Sc2SnAs in R-3m by PBEsol (remark: without LO-TO splitting) => ω_max(Γ) 278 cm^-1
Ti-Ni-Al compound Ti2NiAl3 in P3m1 by PET-OMat-S (machine-learned potential) (remark: without LO-TO splitting) => ω_max(Γ) 342 cm^-1
scandium gallium nitride (Sc6GaN7) in R-3 by PBEsol => elastic stiffness coefficient c13 102.7 GPa, elastic stiffness coefficient c33 433.0 GPa, elastic stiffness coefficient c44 136.9 GPa, νH 0.219, isotropic aggregate VP 9.271 km s⁻¹, transverse sound velocity vt of the polycrystalline aggregate 5.561 km s⁻¹
CaZnPH in R-3m by SevenNet-l3i5 (machine-learned potential) => elastic stiffness coefficient c44 33.27 GPa, νH 0.246, isotropic aggregate VP 5.712 km s⁻¹, transverse sound velocity vt of the polycrystalline aggregate 3.316 km s⁻¹, θD from the mean sound velocity 425.6 K
Rb2TeO2F4 in I4/m by SevenNet-l3i5 (machine-learned potential) => Voigt–Reuss–Hill shear modulus 5.97 GPa, E_Hill 14.94 GPa, elastic stiffness coefficient c11 15.90 GPa, elastic stiffness coefficient c12 5.79 GPa, elastic stiffness coefficient c13 6.42 GPa, elastic stiffness coefficient c33 21.96 GPa
lanthanum manganese antimonide (La3MnSb) in P4mm by r2SCAN => crystallographic density Dx 6.894 g/cm3, length of lattice vector a 5.234 Å, unit-cell edge length c 5.218 Å, ⟨d⟩ from the Mn site to its 6 NNs 2.627 Å
ordered Hf0.5Ti0.5SeTe in P3m1, -2% (0001) biaxial strain by r2SCAN-L => electronic DOS in a window of about ±0.2 eV centered on the Fermi energy 0.311 states/eV per atom
Al2As5B2Ga in R3m by PET-OMat-S (machine-learned potential) => elastic stiffness coefficient c44 42.68 GPa, νH 0.249, estimated Vickers hardness (empirical correlation) 7.205 GPa, isotropic aggregate VP 5.699 km s⁻¹, transverse sound velocity vt of the polycrystalline aggregate 3.296 km s⁻¹, θD from the mean sound velocity 403.6 K
tantalum niobium titanium nitride (TaNb2Ti2N5) in P3m1 by PBEsol => softest optical mode frequency at q = 0 (negative if unstable) 88.36 cm^-1, ρph(300 K) in the ab plane 24.97 μΩ·cm, phonon-limited resistivity along the c axis at 300 K 170.2 μΩ·cm, electron-phonon coupling parameter 0.331, electron MFP at 300 K 5.583 nm
AuCuI4RbTl in C2 by r2SCAN => volume 39.9 Å³/atom
Ru-Co-Ga compound RuCoGa2 in P4/mmm, same cell size and shape as RuPtGa2 by WC => magnetic moment per atom 0.07 μB/atom
CuO2SSi in Pmc21, P = 2 GPa by vdW-DF-C09 => electronic DOS in a window of about ±0.2 eV centered on the Fermi energy 0.440 states/eV per atom
titanium copper boride (TiCuB) in Cmcm, -2.25% biaxial (001) strain at constant perpendicular cell length by HSE06 => electronic DOS in a window of about ±0.2 eV centered on the Fermi energy 0.260 states/eV per atom, elastic strain energy 15.84 meV per atom, mean in-plane stress (negative in compression) -10.96 GPa
lutetium titanium germanide (LuTiGe) in P4/nmm by r2SCAN => length of lattice vector a 3.991 Å, unit-cell edge length c 7.466 Å, crystallographic density Dx 8.250 g/cm3, average nearest-neighbor distance ⟨dNN⟩ 2.800 Å; vs experimental value: a = 3.992, c = 7.446 Å (powder X-ray diffraction)
AgAsS4Zn in I-4 by HSE06 => theoretical energy gap 2.61 eV
SiGe3S4Se4 in P1 by rVV10 => volume 26.1 Å³/atom